AlW in P-6m2; PET-OMat-S (machine-learned potential); energy of formation 0.00 eV per atom
NbTaC2 in P4/mmm; GGA-PBE; energy of formation -0.64 eV per atom
MoMg2B6 in P6/mmm; PET-OMat-S (machine-learned potential); energy of formation -0.22 eV per atom
NiCu in P-3m1; GGA-PBEsol; energy of formation 0.03 eV per atom
Bi2SbSe3 in P3m1; revTPSS (remark: doubtful: it includes the strain energy of another functional's geometry); energy of formation -0.28 eV per atom
AlCuSiSe4 in Aem2; PET-OMAD-S (machine-learned potential); energy of formation -0.42 eV per atom
VNbTi2Si8 in C222; r²SCAN; energy of formation -0.50 eV per atom
FeCr4CuS8 in F-43m; MACE-MPA-0 (machine-learned potential); energy of formation -0.59 eV per atom
TaPb2ScO6 in Pmm2; PW91 (remark: doubtful: it includes the strain energy of another functional's geometry); energy of formation -2.38 eV per atom
AlGa5As5Sb in P3m1; optB88-vdW; energy of formation -0.32 eV per atom
Mn3SeO6 in R3; GGA-PBE (remark: doubtful: it includes the strain energy of another functional's geometry); energy of formation -1.27 eV per atom
SnPbAs2 in R3m; LDA; energy of formation 0.12 eV per atom
TiHfO4 in R-3m; GGA-PBEsol; energy of formation -3.21 eV per atom [observed: TiHfO4 (orthorhombic alpha-PbO2 type, disordered, Pbcn): formation enthalpy = -2034 kJ/mol (powder, 298 K, oxide-melt solution calorimetry with tabulated oxide enthalpies)]
SiIn in P6_3mc; PW91 (remark: doubtful: it includes the strain energy of another functional's geometry); energy of formation 0.47 eV per atom
Bi2In2LuAs in P-6m2; PBE+D3(BJ); energy of formation -0.14 eV per atom
GeSiO4 in Imm2; MACE-MPA-0+D3(BJ) (machine-learned potential); energy of formation -2.33 eV per atom